Computed values

According to DFT (LDA), cubic Ga1 Rh2 Ti1 (space group Fm-3m) has a density of electronic states g(E) within roughly 0.2 eV on either side of the Fermi level of 0.831 states/eV per atom and a ⟨v_F⟩ of 2.448 10⁵ m/s.
According to hybrid DFT (HSE06), CaO (burnt lime) (-1.2% (110) biaxial strain) (remark: doubtful) has an electron effective mass m* of 0.54 mₑ. Experimentally, unstrained CaO (phase not stated) has an electron mass of 0.5 m_e (700 K, Hall mobility).
According to DFT (r2SCAN), monoclinic Cu7 Mg1 O8 (space group Cm) has a density ρ of 5.503 g/cc, a ⟨d_NN⟩ of 1.924 Å, a cell length a of 10.60 Å, a b lattice parameter of 6.263 Å, a lattice constant c of 7.582 Å and a β (conventional cell) of 134.2 degrees.
According to optB88-vdW, orthorhombic Au2 Cs4 P1 Sb1 (space group Amm2) has a V/N of 38 Å³ per atom.
According to HISS, tetragonal Mn1 Ni12 Pt3 (space group P4/mmm) has a calculated energy gap of 0.0 eV.
According to DFT (PBEsol), orthorhombic Cu2 Fe3 Ni3 (space group Cmmm) has a V/N of 11 Å³ per atom.
At the SevenNet-0+D3(BJ) (machine-learned potential) level, C14H12Br4 (space group P-1) shows a V/N of 12 Å³ per atom. Experimentally, C14H12Br4 (P-1) has a volume of 12.28 Å³/atom (100 K, diffraction).
According to PET-OMat-S (machine-learned potential), ScAgSn2Se4 (space group P1) has a bulk modulus B of 47 GPa.
At the hybrid DFT (HSE06) level, trigonal Bi1 O6 Sr1 Ta1 (space group P312) shows an enthalpy of formation of -2.2 eV per atom.
According to DFT (PBEsol), rhombohedral Cr1 F6 Fr1 (space group R-3m) (ferromagnetic) (remark: doubtful: the average over energy may be far from the value at the Fermi level itself, and can even change the other way) has a density of electronic states g(E) within roughly 0.4 eV on either side of the Fermi level of 0.521 states/eV per atom.
At the LAK level, orthorhombic As1 B2 Ga1 N2 (space group Fmm2) (with the lattice vectors of AlB2N2As) shows a calculated E_g (direct) of 1.228 eV.
At the r²SCAN+D3(BJ) level, trigonal Hf2 Nb1 Se2 Te4 (space group P3m1) shows a cell length a of 3.786 Å, a lattice constant c of 19.84 Å, a density ρ of 7.537 g/cc and a ⟨d_NN⟩ of 2.778 Å.
At the rSCAN level, tetragonal Au3 Cu4 Si1 (space group P4/mmm) shows a density of electronic states g(E) within roughly 0.2 eV on either side of the Fermi level of 0.281 states/eV per atom.
At the DFT (r2SCAN) level, AgRbLi2Te2 (space group P4mm) (remark: doubtful: the gap is so narrow that the bands may be inverted) shows a hole conductivity effective mass (directional harmonic mean) of 0.373 mₑ.
At the hybrid DFT (HSE06) level, trigonal BaMnO3 (barium manganese trioxide) (space group P-3m1) (remark: not the ground state) shows a hole conductivity effective mass (directional harmonic mean) of 1.475 mₑ and a maximum site-projected spin moment of 2.846 Bohr magnetons. In experiments on BaMnO3 (hexagonal, P63/mmc), the ordered moment is 3 μB (for Mn, 1.8 K).
According to DFT (r2SCAN), hexagonal Ge2 Nb1 V1 (space group P-6m2) (5 GPa) has a density of electronic states g(E) within roughly 0.2 eV on either side of the Fermi level of 0.335 states/eV per atom, a ⟨v_F⟩ of 2.695 10⁵ m/s, a spin polarization around the Fermi energy of 65.32 % and a maximum site-projected spin moment of 2.114 Bohr magnetons.
According to PET-OMat-S (machine-learned potential), cubic Rb3 S4 Ta1 (space group I-43m) has a V/N of 34 Å³ per atom.
At the MACE-MPA-0 (machine-learned potential) level, tetragonal Ag12 Bi1 Pb1 Sn2 (space group I4/mmm) shows a lowest ω_opt(Γ) (< 0 if imaginary) of 34.67 cm⁻¹.
At the DFT (PBEsol) level, BaZnGa2In (space group I-4m2) (on the lattice of BaZnGa2Al) shows a density of electronic states g(E) within roughly 0.2 eV on either side of the Fermi level of 0.279 states/eV per atom.
According to rVV10+SOC, PuOs2Si2 (space group I4/mmm) has a density of electronic states g(E) within roughly 0.2 eV on either side of the Fermi level of 1.283 states/eV per atom, a maximum site-projected spin moment of 4.467 Bohr magnetons and a maximum absolute m_orb over all atomic sites of 2.330 Bohr magnetons.
At the PBEsol+DMFT level, hexagonal Co2 Nb1 (space group P63/mmc) (-1.5% uniaxial deformation along [0001]) shows a largest paramagnetic-state d-shell local moment at long times of 0.341 Bohr magnetons, a max. d-shell μ_inst of 1.751 Bohr magnetons and a quasiparticle mass enhancement factor m*/m_b of 1.423.
According to DFT (PBEsol), monoclinic Hg1 Pb2 S5 Sn2 (space group Cm) (+1.5% biaxial (001) strain at constant perpendicular cell length) has an electron effective mass m* of 0.27 mₑ.
According to DFT (r2SCAN), hexagonal Ag3 Rh2 Sc3 (space group P-62m) (with the lattice vectors of Sc3Co2Ag3) has a bulk modulus B of 139 GPa.
At the DFT (r2SCAN) level, SbAlPAs (space group I41md) shows a density of electronic states g(E) within roughly 0.2 eV on either side of the Fermi level of 0.307 states/eV per atom.